First-principles data

We ran HSE06 on Ca3AlO (space group Pm-3m) (+1% uniaxial strain along [110]) (remark: doubtful: the k-mesh, or the interpolation on it, may be too coarse) and found that its volume is 23 Å^3/atom.
When HfCuRhIn (space group F-43m) is calculated with SG4, the volume is 16 Å^3/atom.
When orthorhombic Cd2Zn2S3Se (space group Cmm2) (+3.6% uniaxial deformation along [010]) is calculated with r²SCAN, the volume is 23 Å^3/atom.
We ran GGA-PBEsol on Ta10SiGe (space group C2/m) and found that its volume is 17 Å^3/atom.
When monoclinic SnCl3 (space group C2/m) (at 2 GPa) is calculated with rVV10 (remark: doubtful: the cells may differ in a second way, such as a distortion that only some of them made, so their differences needn't come from the stated change), the volume is 28 Å^3/atom.
We ran GGA-PBEsol on orthorhombic GaAl2N3 (space group Immm) and found that its volume is 9 Å^3/atom.
We ran GGA-PBEsol on trigonal Mg2LaAs2 (space group P-3m1) and found that its volume is 24 Å^3/atom.
We ran r²SCAN on tetragonal FeRh2In (space group P4/mmm) and found that its volume is 15 Å^3/atom.
We ran MACE-MPA-0 (machine-learned potential) on cubic AlVO4 (space group F-43m) (at 4.5 GPa) and found that its volume is 21 Å^3/atom.
We ran GGA-PBEsol on monoclinic In2AlGaN3As (space group Cm) and found that its volume is 16 Å^3/atom.
When cubic YPt2In (space group Fm-3m) is calculated with r²SCAN, the volume is 19 Å^3/atom.
We ran PET-OMAD-S (machine-learned potential) on tetragonal ZrAl2Ga (space group I4/mmm) and found that its volume is 17 Å^3/atom.
When YSc2In3N6 (space group P3m1) is calculated with PET-OMat-S (machine-learned potential), the volume is 13 Å^3/atom.
As measured, Li2Ga (Cmcm) has a volume of 15.83 Å³/atom (diffraction). When orthorhombic Li2Ga (space group Cmcm) is calculated with SevenNet-0 (machine-learned potential), the volume is 16 Å^3/atom.
We ran r²SCAN on monoclinic Ni2Ge3O8 (space group C2/m) and found that its volume is 10 Å^3/atom.
When monoclinic Pb3ZnS3Te (space group Pm) is calculated with r²SCAN, the volume is 32 Å^3/atom.
When orthorhombic BaSr3S4 (space group Cmmm) is calculated with PET-OMat-S+D3(BJ) (machine-learned potential), the volume is 28 Å^3/atom.
As measured, unstrained Ni3Sn (P63/mmc) has a volume of 12.89 Å³/atom (diffraction). We ran GGA-PBEsol on hexagonal Ni3Sn (+1.2% uniaxial deformation along [1-100]) and found that its volume is 12 Å^3/atom.
We ran vdW-DF2 on cubic PtAg3 (space group Pm-3m) (+1% uniaxial deformation along [001]) and found that its volume is 19 Å^3/atom.
When tetragonal BaMn2Sb2 (space group I4/mmm) (+1% uniaxial deformation along [100]) is calculated with HSE06 (remark: not the ground state; doubtful), the volume is 30 Å^3/atom.
We ran r²SCAN on tetragonal Ir4PdAuZn6 (space group I4/mmm) and found that its volume is 14 Å^3/atom.
In experiments on unstrained PbNb2O6 (R3m), the volume is 13.62 Å³/atom (diffraction). When monoclinic PbNb2O6 (space group C2/m) ((001) in-plane biaxial strain of +1.5%) is calculated with HSE06, the volume is 15 Å^3/atom.
When rhombohedral RbKPtH2 (space group R3m) is calculated with GGA-PBEsol, the volume is 26 Å^3/atom.
We ran GGA-PBEsol on triclinic RbCdIrI3BrCl2 (space group P1) and found that its volume is 35 Å^3/atom.